Simulation summary

| formula | symmetry | case | method | computed Eg^dir [eV] | expt. |
|---|---|---|---|---|---|
| BiSb3Se2Te4 | #6 | atomically thin sheet, 2 layers | HSE06@PBE | 0.708 | - |
| AgGaTe2 | I-42d | - | HSE06@PBE | 1.109 | band gap 1.32 eV |